Ge₂TeSe(001) slab (No. 10); r²SCAN; valence band maximum below the vacuum level: 4.5 eV
SrTiO₃(101̄0) slab (No. 167); r²SCAN; valence band maximum below the vacuum level: 6.7 eV [lab value: SrTiO3 (cubic perovskite, Pm-3m): ionisation energy 7.5 eV ((001) face, photoelectron spectroscopy)]
AlNbO₃(001) slab (No. 4); r²SCAN; valence band maximum below the vacuum level: 7.5 eV
Na₂Sr₄(O₂)₅(001) slab (No. 12); r²SCAN; valence band maximum below the vacuum level: 4.2 eV
CsHfReN4 (R-3m), (0001) surface; r²SCAN; valence band maximum below the vacuum level: 3.5 eV
InGa₃N₄(010) slab (No. 31); r²SCAN; valence band maximum below the vacuum level: 5.4 eV
normal spinel MgAl₂O₄(100) slab; r2SCAN+rVV10; valence band maximum below the vacuum level: 6.5 eV
ThHfZrN₄(130) slab (No. 36); r²SCAN; valence band maximum below the vacuum level: 3.4 eV